{"formula": "pyrochlore cadmium pyroantimonate", "xc": "r²SCAN", "mean atomic volume [Å3/atom]": 12.4}
{"formula": "intermetallic SrPd3Ga2", "sg": "P6/mmm", "xc": "r²SCAN", "mean atomic volume [Å3/atom]": 18.4}
{"formula": "intermetallic K2Mg5In3", "sg": "I4/mmm", "xc": "r²SCAN", "mean atomic volume [Å3/atom]": 29.0}
{"formula": "intermetallic BaIn5", "sg": "P6/mmm", "xc": "r²SCAN", "mean atomic volume [Å3/atom]": 29.6}
{"formula": "SrNiSn3", "sg": "I4mm", "xc": "r²SCAN", "mean atomic volume [Å3/atom]": 24.6, "measured": "volume = 24.44 Å³/atom (diffraction)"}
{"formula": "rhombohedral aluminium carbide", "xc": "r2SCAN+rVV10", "mean atomic volume [Å3/atom]": 11.4, "measured": "volume = 11.42 Å³/atom (diffraction)"}
{"formula": "As4Se3 (tetraarsenic triselenide)", "sg": "Pnma", "xc": "r²SCAN", "mean atomic volume [Å3/atom]": 31.2}
{"formula": "scandium tin oxide (ScSnO)", "sg": "P4/nmm", "xc": "GGA-PBEsol", "mean atomic volume [Å3/atom]": 17.1}
{"formula": "zinc molybdenum nitride (ZnMoN2)", "sg": "P63/mmc", "xc": "r²SCAN", "mean atomic volume [Å3/atom]": 9.8}
{"formula": "LiCaAs", "sg": "Pnma", "xc": "r2SCAN+rVV10", "mean atomic volume [Å3/atom]": 20.2}
{"formula": "cubic zirconium oxide", "xc": "r2SCAN+rVV10", "mean atomic volume [Å3/atom]": 10.9, "measured": "volume = 11.34 Å³/atom (diffraction)"}
{"formula": "thulium tantalum carbide (TmTaC2)", "sg": "R-3m", "xc": "r²SCAN", "mean atomic volume [Å3/atom]": 12.7}
{"formula": "intermetallic NaSr3", "sg": "Pm-3m", "xc": "r²SCAN", "mean atomic volume [Å3/atom]": 52.4}
{"formula": "BiWSbO6", "sg": "C2", "case": "NM calculation", "xc": "r²SCAN", "mean atomic volume [Å3/atom]": 14.1}
{"formula": "niobium oxide (Nb4O5)", "sg": "P42/nmc", "xc": "r²SCAN", "mean atomic volume [Å3/atom]": 11.9, "measured": "volume = 11.83 Å³/atom (diffraction)"}
{"formula": "In3Sb2Te", "sg": "Immm", "xc": "r2SCAN+rVV10", "mean atomic volume [Å3/atom]": 28.2}
{"formula": "AuSnTe", "sg": "Pca21", "xc": "optB86b-vdW", "mean atomic volume [Å3/atom]": 26.2}
{"formula": "Nd4O4Se3", "sg": "Amm2", "xc": "r2SCAN+rVV10", "mean atomic volume [Å3/atom]": 19.8, "measured": "volume = 19.66 Å³/atom (293 K, diffraction)"}
{"formula": "thallium lanthanum titanium oxide (TlLaTiO4)", "sg": "P4/nmm", "xc": "r2SCAN+rVV10", "mean atomic volume [Å3/atom]": 14.9}
{"formula": "niobium sulfide (Nb5S4)", "sg": "I4/m", "xc": "r²SCAN", "mean atomic volume [Å3/atom]": 17.3}
{"formula": "Sm3(BO3)S3", "sg": "P-1", "xc": "r²SCAN", "mean atomic volume [Å3/atom]": 17.4}
{"formula": "hafnium molybdenum oxide (Hf2MoO6)", "sg": "P-1", "xc": "r2SCAN+U", "mean atomic volume [Å3/atom]": 11.2}
{"formula": "OsSi (osmium monosilicide)", "sg": "Pm-3m", "xc": "r²SCAN", "mean atomic volume [Å3/atom]": 12.7, "measured": "OsSi (P213): volume = 13.22 Å³/atom (diffraction)"}
{"formula": "intermetallic UNi4Pt", "sg": "F-43m", "xc": "r²SCAN", "mean atomic volume [Å3/atom]": 13.2}